Calculated properties

GLLB-SC run on indium aluminum nitride InAlN2 [P3m1], biaxially strained by +1.6% in the (0001) plane finished: theoretical band gap Eg = 2.10 eV [measured: Al0.5In0.5N (alloy, wurtzite, P63mc): optical gap = 2.56 eV (film, sputtered on sapphire, degenerate n-type 10^20-10^21 cm-3, Burstein-Moss shifted)]
hybrid DFT (HSE06) run on wurtzite AlP [P63mc] finished: theoretical band gap Eg = 2.87 eV [measured: AlP (zincblende, F-43m): band gap = 2.42 eV (300 K, indirect)]
PW91 run on KMgBi [P4/nmm] finished: theoretical band gap Eg = 0.40 eV [measured: band gap = 0.02 eV (single crystal, 5.2 K, scanning tunnelling spectroscopy)]
DFT (PBE) run on Ga3PAs2 [I-4m2] finished: theoretical band gap Eg = 0.58 eV
DFT (r2SCAN) run on barium hexafluorostannate (BaSnF6) [R-3] finished: theoretical band gap Eg = 6.45 eV
AM05 run on NiRhAsBi [P3m1] finished: theoretical band gap Eg = 0.00 eV
GW (G0W0@PBE) run on CaHfO2S [P4/mmm] finished: theoretical band gap Eg = 3.58 eV
r2SCAN0 run on zirconium tin oxide ZrSnO4 [Pnc2], cell parameters taken from TiSnO4 finished: theoretical band gap Eg = 6.65 eV
DFT (LDA) run on Ni2STe [R3m], biaxially strained by -3.6% in the (0001) plane finished: theoretical band gap Eg = 0.00 eV
WC run on iridium nickel silicide IrNi3Si4 [Cc], under uniaxial strain of +1.6% in the [001] direction finished: theoretical band gap Eg = 0.00 eV
DFT (LDA) run on intermetallic Fe3Ni5 [Pmm2] finished: theoretical band gap Eg = 0.00 eV
LAK run on gold sodium telluride AuNaTe4 [P2/c], under 4 GPa pressure finished: theoretical band gap Eg = 0.52 eV